Task: estimate the r2SCAN result for C49 hafnium digermanide (+1.5% uniaxial strain along [100]).
Answer: volume 17.8 Å³ per atom
In experiments on unstrained HfGe2 (Cmcm), the volume is 18.03 Å³/atom (diffraction).

Q: What does MACE-MPA-0 (machine-learned potential) give for ditantalum silicide (Ta2Si) [I4/mcm]?
A: The volume is 16.2 Å³ per atom.

Q: What does PBEsol give for intermetallic W3Au [Pm-3n] (-1.6% uniaxial strain along [111])?
A: The volume is 15.8 Å³ per atom.

Task: estimate the PBEsol result for Br2 Li1 O4 Sb3 [Amm2].
Answer: volume 17.2 Å³ per atom

Task: estimate the rev-vdW-DF2 result for Ge1 Sb1 Se1 [C2/m].
Answer: volume 28.1 Å³ per atom

Task: estimate the PET-OMAD-S (machine-learned potential) result for manganese metal (Mn) [P6_3/mmc] (at 5 GPa).
Answer: volume 10.2 Å³ per atom
When Mn (I-43m) at ambient pressure is measured, the volume is 12.21 Å³/atom (298 K, diffraction).

Task: estimate the PBEsol result for intermetallic Ni2Cu7Sn3 [P3m1] (at 5 GPa).
Answer: volume 13.1 Å³ per atom

Task: estimate the r2SCAN result for Sr2YSbO6 [P21/c] (at 8 GPa).
Answer: volume 13.4 Å³ per atom

Task: estimate the r²SCAN+D3(BJ) result for C1 F3 I3 Si1 [C2/m].
Answer: volume 29.3 Å³ per atom

Task: estimate the HSE06 result for intermetallic La3Al2In4 [C2/m].
Answer: volume 26.8 Å³ per atom

Task: estimate the MACE-MPA-0 (machine-learned potential) result for Bi1 O7 Sb1 Si2 [C2].
Answer: volume 14.0 Å³ per atom

Q: What does r2SCAN give for Pb1 Rh1 Sc3 Si1 Y3 [P-6] (-2.4% biaxial strain in the (0001) plane)?
A: The volume is 23.5 Å³ per atom.

Task: estimate the optPBE-vdW result for Ga3Al3As2Sb4 [P3m1] (-1.6% biaxial strain in the (10-10) plane).
Answer: volume 27.8 Å³ per atom

Task: estimate the SG4 result for intermetallic Cu5In2Sn2 [P-3m1] (at 0.5 GPa).
Answer: volume 18.3 Å³ per atom

Q: What does rev-vdW-DF2 give for manganese(III) bromide (MnBr3) [R-3] (spins ferromagnetic)?
A: The volume is 26.7 Å³ per atom.

Q: What does PBEsol give for cubic cadmium titanium oxide?
A: The volume is 11.3 Å³ per atom.
When CdTiO3 (Pm-3m) is measured, the volume is 10.55 Å³/atom (diffraction).

Q: What does r2SCAN give for intermetallic Ta2Nb9 [C2/m]?
A: The volume is 18.0 Å³ per atom.

Task: estimate the PBEsol result for intermetallic CoNi [Pm-3m].
Answer: volume 10.6 Å³ per atom

Task: estimate the rev-vdW-DF2 result for Ge3 Sc2 Se3 Te3 [R3m] (at 1 GPa).
Answer: volume 25.4 Å³ per atom

Q: What does PBEsol give for tin carbide (Sn5C) [Fmmm]?
A: The volume is 29.7 Å³ per atom.

Task: estimate the WC result for O3 Sb1 Sr1 [C2/m].
Answer: volume 14.2 Å³ per atom

Q: What does MACE-MPA-0 (machine-learned potential) give for hafnium molybdenum zirconium nitride (HfMoZr4N6) [Pm]?
A: The volume is 11.9 Å³ per atom.

Q: What does r2SCAN give for ruthenium chromium antimonide (RuCrSb2) [Pmc2_1]?
A: The volume is 19.4 Å³ per atom.

Q: What does r2SCAN give for indium gold aluminum antimonide (In3AuAl2Sb6) [Pmm2]?
A: The volume is 32.2 Å³ per atom.

Task: estimate the MACE-MPA-0 (machine-learned potential) result for Zr3HfO8 [Pmm2].
Answer: volume 11.7 Å³ per atom

Task: estimate the PBEsol result for intermetallic Ni4AgPdSn8 [C2/m] (-1% biaxial strain in the (001) plane).
Answer: volume 18.9 Å³ per atom

Q: What does r²SCAN+rVV10 give for lead tin selenide (PbSnSe2) [P-1]?
A: The volume is 27.7 Å³ per atom.

Q: What does PET-MAD-S 1.6 (machine-learned potential) give for As2 In5 N2 Sb1 [Cm]?
A: The volume is 23.3 Å³ per atom.

Task: estimate the PET-OMat-S (machine-learned potential) result for AcRuCoO6 [P312] (-3% biaxial strain in the (10-10) plane).
Answer: volume 13.0 Å³ per atom

Q: What does r²SCAN+SOC give for NaCl-type yttrium monoselenide?
A: The volume is 23.9 Å³ per atom.
In the lab, it shows a volume of 23.76 Å³/atom (diffraction).

Q: What does PBEsol give for Po2 S1 Se1 Zn4 [I-42m]?
A: The volume is 25.5 Å³ per atom.

Task: estimate the PBEsol result for hafnium tantalum vanadium germanide (HfTaV2Ge2) [P4mm].
Answer: volume 15.4 Å³ per atom